According to r2SCAN, TiTa3Nb2C3 in Cm, No. 8 ((001)-plane biaxial strain: +2%, cell clamped out of plane) has a theoretical band gap E_g of 0.00 eV.

At the PBE0@PBE level, In4Se3S in P3m1, No. 156 (-1.2% biaxial strain parallel to (0001)) shows a theoretical band gap E_g of 1.91 eV.

At the HSE06 level, YPdSb in F-43m, No. 216 (at the lattice parameters of YNiSb) shows a theoretical band gap E_g of 0.51 eV.

At the HSE06 level, wurtzite GaN shows a theoretical band gap E_g of 2.98 eV. In the lab, it shows a band gap of 3.4 eV (bulk).

At the WC level, WMoP3Sb in Cm, No. 8 (at the lattice parameters of WMoP3As) shows a theoretical band gap E_g of 0.00 eV.

At the PBE0@PBE level, elpasolite Cs2LiLaBr6 in Fm-3m (remark: doubtful: the result may have an error that comes from the set-up or the analysis) shows a theoretical band gap E_g of 8.11 eV.

According to LDA, Bi2InN3 in P-3m1, No. 164 has a theoretical band gap E_g of 0.00 eV.

At the LDA level, BaSrAu10 in P6/mmm, No. 191 shows a theoretical band gap E_g of 0.00 eV.

According to optB88-vdW, WMoSe4 in C2/m, No. 12 (under uniaxial strain of -1.5% in the [010] direction) has a theoretical band gap E_g of 0.83 eV. In experiments on Mo0.5W0.5Se2 (monolayer, P63/mmc), the optical gap is 1.57 eV (monolayer, 300 K, photoluminescence).

At the HSE06@PBE level, B3N2P in Cm, No. 8 (under uniaxial strain of +2.4% in the [010] direction) shows a theoretical band gap E_g of 2.12 eV.

At the HSE06@PBE level, a 2D sheet of HfS2 (at the lattice parameters of PtS2) shows a theoretical band gap E_g of 1.94 eV.

At the r2SCAN+rVV10 level, LiO in P-62m, No. 189 shows a theoretical band gap E_g of 2.60 eV. In the lab, LiO (P63/mmc) shows an optical gap of 3.0 eV (powder, 295 K, UV/Vis diffuse reflectance).

According to HSE06, Ba3SnTi2O9 in P4/mmm, No. 123 has a theoretical band gap E_g of 3.19 eV.

According to PBE, Cu6AlGa in Pmm2 has a theoretical band gap E_g of 0.00 eV.

According to LDA, HgZn2STe2 in P3m1, No. 156 has a theoretical band gap E_g of 0.00 eV.

At the GW (G₀W₀@PBE) level, 1T-HfSe2 in P-3m1 shows a theoretical band gap E_g of 1.21 eV. Experimentally, HfSe2 (P-3m1) has a band gap of 1.1 eV.

According to LDA, NbW3S8 in Cmcm, No. 63 has a theoretical band gap E_g of 0.00 eV.

At the HSE06@PBE level, CaZn2S2Se in P3m1, No. 156 shows a theoretical band gap E_g of 2.64 eV.

According to HSE06@PBE, MgI2 in R-3m, No. 166 (-2.4% biaxial strain parallel to (0001)) has a theoretical band gap E_g of 4.04 eV.

At the PBEsol level, BaPbZr2O6 in I4mm, No. 107 (-0.8% biaxial strain parallel to (001)) shows a theoretical band gap E_g of 3.31 eV.

At the PBE level, PbTiO3 in R3m, No. 160 (under uniaxial strain of +2% in the [0001] direction) shows a theoretical band gap E_g of 2.55 eV.

According to PBE, YSc2N3 in Cmcm, No. 63 (remark: doubtful: the gap is so narrow that the bands may be crossed or inverted) has a theoretical band gap E_g of 0.07 eV.

According to r2SCAN, Sc5In3N8 in Pmm2, No. 25 (under uniaxial strain of +2.4% in the [010] direction) has a theoretical band gap E_g of 1.34 eV.

At the PBEsol level, TaNb3C2N2 in I4/mmm shows a theoretical band gap E_g of 0.00 eV.